crystal & space group & case & theory & result \\
\hline
Rb3(SH)S & P21/c & - & r2SCAN+rVV10 & net spin moment 0.00 μB/atom \\
monoclinic F8 In2 Zn3 & C2/m, No. 12 & - & r2SCAN+rVV10 & shear modulus G 8 GPa; modulus of elasticity 21 GPa \\
orthorhombic Al1 C3 Ho3(210) & Pmma, No. 51 & - & r2SCAN+D4 & surface energy γ 1.25 J m⁻² \\
tetragonal Sn1 Yb1 & P4/mmm, No. 123 & - & r2SCAN+rVV10 & elongation of the Wulff polyhedron 1.28; flatness of the minimum-surface-energy crystal shape 1; dominant facet family's share of the equilibrium crystal shape (ECS) area 37 %; ⟨γ⟩_Wulff 0.884 J m⁻²; formation energy of a 5 nm nanoparticle -0.592 eV/atom; equilibrium morphology sphericity 0.94 \\
tetragonal Ca2 Co1 Os1 Si2(001) & P-4m2, No. 115 & - & RPBE & Ead of H using RPBE -0.138 eV; ΔE_CO* (RPBE) -1.25 eV; RPBE adsorption energy of H relative to that of CO 1.11 eV \\
monoclinic Ir2 La2 Si1(31-1) & C2/c, No. 15 & - & DFT (r2SCAN) & WF 3.11 eV \\
rhombohedral Ca2 Ga1 O6 Sb1 & R-3, No. 148 & - & hybrid DFT (HSE06) & theoretical band gap 4.16 eV \\
monoclinic RbCu2(SO4)2(OH)·H2O & Cm, No. 8 & - & DFT (r2SCAN) & maximum atomic magnetic moment μ_max 0.70 μ_B; saturation magnetization 0.00 T; energy gain of the FM state over the most stable alternative spin configuration -2 meV per magnetic atom \\
hexagonal Cu3 Ga1(0001) & P6_3/mmc, No. 194 & - & the study of adsorption in HSE06+D4 (starting from r2SCAN's structures) & HSE06+D4 adsorption energy of sulfur -1.14 eV \\
LaGaSn & P3m1 & (01-11) surface & r2SCAN+rVV10 & surface energy γ 0.95 J m⁻² \\
orthorhombic Ca2 Hf1 O4 & Pbam, No. 55 & - & a hybrid's calculation of manganese's light (HSE06 ΔSCF on r2SCAN+U's structure, scaled to measurement) & Eem(Mn²⁺) 1.589 eV \\
trigonal Be2 In1 Zr2(0001) & P-3m1, No. 164 & sites: 2 & RPA, on RPBE's structures & RPA adsorption energy of CO -3.51 eV \\
β-HfB2O5 & - & - & hybrid DFT (HSE06) & theoretical minimum direct band gap 6.42 eV \\
orthorhombic Mg5 Pd6 Zr1(123) & Immm, No. 71 & - & DFT (r2SCAN) & surface energy γ 1.23 J m⁻² \\
Lu16Bi15IrO48 & R3 & - & DFT (r2SCAN) & mass density 9.55 g/cc; decomposition energy (negative if stable) 65 meV per atom; crystal binding energy relative to isolated atoms 5.58 eV/atom \\
tetragonal Al1 Br1 O3 Sr2 & P4/nmm, No. 129 & - & the study of doping limits (r2SCAN+rVV10, against HSE06's band edges) & n-type dopability limit below the conduction-band minimum (CBM) 1.41 eV \\
KMgSb & P4/nmm & neutral Mg vacancy, Mg-rich & r2SCAN+rVV10 & formation enthalpy 2.99 eV \\
Ca3SbN & Pm-3m & - & the study of doping limits (r2SCAN, against HSE06's band edges) & lowest Fermi level attainable by p-type doping, referenced to the VBM -0.33 eV; n-type dopability limit below the conduction-band minimum (CBM) -1.002 eV \\
tetragonal Mg2 Zr1(001) & I4/mmm, No. 139 & - & DFT (r2SCAN) & WF 3.03 eV \\
triclinic Bi2 La4 O9 & P1, No. 1 & - & hybrid DFT (HSE06) & theoretical band gap 3.61 eV \\
rhombohedral Ga7 Te10 & R32, No. 155 & point defect Ni_Ga & the study of a defect (r2SCAN+rVV10, against HSE06's band edges) & ΔHf of the defect at EF = E_VBM + Eg/2 in its most favorable growth limit 0.99 eV \\
tetragonal Ga1 Na1 Se4 Zn2 & I-4, No. 82 & - & r2SCAN+rVV10 & net spin moment 0.00 μB/atom \\
NiAs-type IrSn(21-30) & - & - & DFT (r2SCAN) & surface energy γ 1.56 J m⁻² \\
V4O7 & P-1 & - & r2SCAN+U & bulk modulus B0 217 GPa \\
triclinic Cu3 Li1 O16 W4 & P1, No. 1 & - & DFT (r2SCAN) & enthalpy of formation -1.87 eV/atom \\
hR24-tungsten triboride & R-3m, No. 166 & - & DFT (r2SCAN) & bulk modulus B0 300 GPa \\
monoclinic Nb1 Pd2 Te3 & P2_1/m, No. 11 & - & r2SCAN+rVV10 & shear modulus G 20 GPa; modulus of elasticity 50 GPa \\
trigonal Ir3 Mg2 Ti1(11-20) & P-3m1, No. 164 & - & DFT (r2SCAN) & WF 4.54 eV \\
Gd3InMo6O24 & P1 & - & DFT (r2SCAN) & atomic volume 13.5 Å^3/atom \\
tetragonal C4 Ta1 Ti4 & I4/m, No. 87 & - & DFT (r2SCAN) & net spin moment 0.00 μB/atom \\
monoclinic Ag2 Al2 Se3 Te1(20-1) & C2, No. 5 & - & DFT (r2SCAN) & surface energy γ 0.37 J m⁻² \\
CaSn2F6 & P-1 & - & r2SCAN+rVV10 & self-trapping energy EST for electrons 0.63 eV; electron polaron level below the CBM 1.91 eV \\